CuAu-I-type GaAs0.5Sb0.5, ε_biax = -2.4% in the (001) plane by DFT-LDA -> calculated band gap Eg 0.0 eV; vs expt.: unstrained GaAs0.5Sb0.5 (alloy, F-43m): band gap 0.81 eV
Li3AuH4O4 in Cm by HSE06@PBE -> calculated band gap Eg 3.0 eV
KSrCl3 in P4/mbm by RPBE+D3 -> calculated band gap Eg 5.0 eV
Ba2LaAg3O7 in Pmmm, cell parameters taken from Ba2LaCu3O7 by DFT (PBE) -> calculated band gap Eg 0.0 eV
Th2CeO6 in Immm, +1.6% [001] uniaxial strain by r2SCANh -> calculated band gap Eg 3.0 eV
MnS in Cmc2_1, -0.75% [100] uniaxial strain by DFT (PBEsol) -> calculated band gap Eg 1.1 eV
TlSbO2 in P4mm, -0.75% biaxial strain in the (001) plane by HSE06@PBE -> calculated band gap Eg 1.7 eV
diamond cubic Si by HSEsol -> calculated band gap Eg 1.1 eV; vs expt.: band gap 1.1 eV (diamond cubic)
Na2CdSe2 in Ibam by PBE0@PBE -> calculated band gap Eg 2.8 eV
ordered Mg0.5Zn0.5S0.25Se0.75 in P3m1, ε_biax = +1% in the (0001) plane by PBE0@PBE -> calculated band gap Eg 3.6 eV
KNbCl6 in F-43m, ε_biax = +1.6% in the (001) plane by DFT (PBEsol) -> calculated band gap Eg 2.0 eV
ordered In0.5Al0.5N in P3m1 by GW (G0W0 from PBE) -> calculated band gap Eg 1.9 eV; vs expt.: In0.5Al0.5N (alloy, wurtzite, P63mc): optical gap 2.56 eV (film, sputtered on sapphire, degenerate n-type 10^20-10^21 cm-3, Burstein-Moss shifted)
HfZrPdPtSi2 in Pmc2_1, under biaxial strain of +1.6% in the (010) plane, other dimensions fixed by optB88-vdW -> calculated band gap Eg 0.0 eV
ordered Hf0.6Zr0.4N in C2/m, -2.4% strain along the [001] axis, no transverse cell relaxation by DFT (PBEsol) -> calculated band gap Eg 0.0 eV
CaTiO3 in P4mm by DFT (PBE) -> calculated band gap Eg 2.3 eV; vs expt.: CaTiO3 (Pnma): band gap 3.4 eV (ceramic, approximate)
ordered SnS1.5Se0.5 in P3m1 by PBE+D3 -> calculated band gap Eg 0.6 eV
ordered AlP0.5As0.5 in P-4m2 by r2SCAN meta-GGA -> calculated band gap Eg 1.6 eV
ScInBi2O6 in R3 by BLYP -> calculated band gap Eg 3.0 eV
ordered W0.5Mo0.5SSe in P-6m2, ε_biax = +0.5% in the (0001) plane by HSE06@PBE -> calculated band gap Eg 1.3 eV; vs expt.: W0.5Mo0.5SSe (alloy, P63/mmc): optical gap 1.74 eV (nanostructure, UV-Vis absorbance)
orthorhombic Co2P by vdW-DF-C09 -> calculated band gap Eg 0.0 eV
ordered H2Mg0.5Zn0.5O2 in C2/m, cell parameters taken from H4MgCdO4 by HSE06@PBE -> calculated band gap Eg 4.5 eV
B1 MgS by GW (G0W0 from PBE) -> calculated band gap Eg 4.3 eV
ordered In0.5Al0.5P0.5As0.5 in R3m by PBEsol+D3(BJ) -> calculated band gap Eg 1.3 eV
Ta2O5 in Cmmm, ε_biax = +1.6% in the (001) plane by DFT (PBEsol) -> calculated band gap Eg 2.0 eV; vs expt.: unstrained Ta2O5 (phase not stated): band gap 4.0 eV